First-principles data

[GFN1-xTB (tight binding)] orthorhombic WMo3S8 (Imm2), -0.5% biaxial strain parallel to (010) (remark: doubtful: it relaxed to a cell whose proportions differ from the given one's by over 8%): calculated bandgap = 1.12 eV
[r2SCAN meta-GGA] orthorhombic Fe4Ni (Fmmm), +2% biaxial strain parallel to (001): net spin moment = 2.26 Bohr magnetons per atom [experiment: unstrained Fe0.8Ni0.2 (alloy): saturation moment per atom = 2.22 μB]
[CHGNet 0.3.0 (machine-learned potential)] trigonal InAlNSb (P3m1), strained +1.5% in shear between [11-20] and [1-100]: strain energy = 0.132 meV per atom, shear stress = 0.113 GPa
[PET-MAD-S 1.6 (machine-learned potential)] CuAu-ordered GaAlN2: G_Hill = 121.4 GPa, polycrystalline Young's modulus (Hill) = 302.5 GPa, C11 = 400.1 GPa, C12 = 43.21 GPa, C13 = 151.5 GPa, C33 = 291.4 GPa
[DFT (PBE)] γ-titanium aluminide (P4/mmm): basal-plane resistivity scaling figure of merit (ρ0λ) = 8.344 10⁻¹⁶ Ω m², ρλ along the c-axis = 10.56 10⁻¹⁶ Ω m²
[DFT (PBE)] orthorhombic ZrTa2TiSi4 (Pmm2), +0.75% uniaxial strain parallel to [010]: mean atomic volume = 16.2 Å³ per atom
[SCAN] Al4TeSeP2 (Fmm2): calculated bandgap = 0.00 eV
[GFN1-xTB (tight binding)] α-gallium oxide, -1% biaxial strain parallel to (0001): mean atomic volume = 10.3 Å³ per atom [experiment: unstrained Ga2O3 (C2/m): volume = 10.44 Å³/atom (273 K, diffraction)]
[DFT (PBE)] monoclinic Mg6SnZnSe8 (C2/m), -2% biaxial strain parallel to (001): length of lattice vector a = 13.38 Å, b = 7.719 Å, lattice parameter c = 6.897 Å, calculated density = 4.738 g cm⁻³, average nearest-neighbor distance = 2.725 Å, minimum first-shell distance around Se = 2.688 Å
[SevenNet-l3i5 (machine-learned potential)] ZnCdGa4O8 (F-43m): mean atomic volume = 11.4 Å³ per atom
[B3LYP] beta-mercury sulfide: calculated min. direct gap = 0.545 eV [experiment: HgS (F-43m): optical gap = 0.54 eV (film, absorption edge from transmission and reflection)]
[PET-OMat-S (machine-learned potential)] trigonal Au5Pd3Sn8 (P-3m1) (remark: without LO-TO splitting): highest Γ-point phonon frequency = 178 1/cm
[r2SCAN meta-GGA] Zr3HfO8 (Pmm2), +3% uniaxial strain along [001]: strain energy = 7.845 meV per atom, stress along the uniaxial loading direction (positive for tension) = 7.497 GPa
[DFT (PBEsol)] YMgAl (P-62m): electronic DOS in a window of about ±0.2 eV centered on the Fermi energy = 0.597 states/eV per atom
[DFT (PBEsol)] tetragonal TlGaBi2 (P-4m2): calculated bandgap = 0.00 eV
[DFT-LDA] trigonal InGa7P8 (P3m1), +3% biaxial strain parallel to (0001): harmonic average of the effective mass of holes over crystal directions = 0.298 m_0, mean in-plane stress (negative in compression) = 5.315 GPa